## ilmenite CdSnO3 (space group R-3)
r2SCAN results
cell volume per atom: 13 Å3/atom

## Pd3Si2Zr (space group P6/mmm, #191)
r2SCAN results
cell volume per atom: 16 Å3/atom

## C2N2NiSSe (space group Cm, #8), under uniaxial strain of +1.5% in the [010] direction
rVV10 results
cell volume per atom: 17 Å3/atom

## gallium phosphate (space group I-4, #82), under uniaxial strain of +1.5% in the [110] direction
HSE06 results
cell volume per atom: 16 Å3/atom
experiment: unstrained GaPO4 (P3121): volume 12.74 Å³/atom (293 K, diffraction)

## MgSnBr6 (space group R-3), +3% biaxial strain in the (0001) plane
HSE06 results
cell volume per atom: 30 Å3/atom

## Zn2SnTe4 (space group I-4)
LDA results
cell volume per atom: 30 Å3/atom

## BaZnOSe (space group Cmcm)
PBEsol results
cell volume per atom: 20 Å3/atom

## ordered SnS0.2Se0.4Te0.4 (space group R3m, #160)
PBEsol results
cell volume per atom: 28 Å3/atom

## AcNa2Te4Y (space group P2/m, #10)
PET-OMat-S (machine-learned potential) results
cell volume per atom: 35 Å3/atom

## MgZn4S3Te2 (space group Imm2), +1% uniaxial strain along [100]
r2SCAN results
cell volume per atom: 24 Å3/atom

## CaInSY2 (space group P4/mmm, #123)
SevenNet-0 (machine-learned potential) results
cell volume per atom: 29 Å3/atom

## MgZnHgO3 (space group P2/m), -1% uniaxial strain along [001]
r2SCAN results
cell volume per atom: 12 Å3/atom

## ordered ZnS0.5Se0.5 (space group I-42d, #122)
N12 results
cell volume per atom: 21 Å3/atom

## ordered Sc0.2In0.6Ga0.2N (space group R3m, #160), -1.5% biaxial strain parallel to (0001)
r2SCAN results
cell volume per atom: 14 Å3/atom

## wurtzite beryllium telluride
PET-OMAD-S (machine-learned potential) results
cell volume per atom: 22 Å3/atom

## PdPtAg10 (space group C2/m)
r2SCAN results
cell volume per atom: 17 Å3/atom

## AlCaGa2Zn (space group I-4m2, #119), +1.5% biaxial strain parallel to (001)
HSE06 results
cell volume per atom: 20 Å3/atom

## Al4BSb5 (space group I-4, #82)
r2SCAN results
cell volume per atom: 27 Å3/atom

## AgAuNi4Pd2Sn4 (space group Immm, #71)
HSE06 results
cell volume per atom: 18 Å3/atom

## AgAt6Au2Li3 (space group P31m, #157)
r2SCAN results
cell volume per atom: 37 Å3/atom

## NiSn2 (space group I4/mcm)
PET-OMat-S (machine-learned potential) results
cell volume per atom: 19 Å3/atom

## Nb2GaC MAX phase (space group P63/mmc)
LDA results
cell volume per atom: 14 Å3/atom

## CuIn (space group P63/mmc, #194)
PET-OMat-S (machine-learned potential) results
cell volume per atom: 19 Å3/atom

## BiCO3 (space group R-3m, #166)
r2SCAN+rVV10 results
cell volume per atom: 13 Å3/atom

## AgCuMgY (space group F-43m, #216)
PBEsol results
cell volume per atom: 19 Å3/atom

## MoPt2-type Ni2V, -1.6% biaxial strain parallel to (001)
PBEsol results
cell volume per atom: 11 Å3/atom
experiment: unstrained Ni2V (Immm): volume 11.57 Å³/atom (diffraction)

## CGe2Pb5 (space group I-42m, #121)
HISS results
cell volume per atom: 29 Å3/atom

## Br3Cu2I3Te (space group P1, #1)
r2SCAN+rVV10 results
cell volume per atom: 31 Å3/atom

## Mg4ZnCdS6 (space group C2/m), at 10 GPa
LDA results
cell volume per atom: 16 Å3/atom

## CaK2STe2Zn (space group Cm, #8)
LDA results
cell volume per atom: 31 Å3/atom

## ordered Cs0.25K0.75Cl (space group Cmmm, #65), +4.5% biaxial strain parallel to (010)
PBEsol results
cell volume per atom: 36 Å3/atom

## zinc metastannate (space group C2/m, #12)
r2SCAN results
cell volume per atom: 12 Å3/atom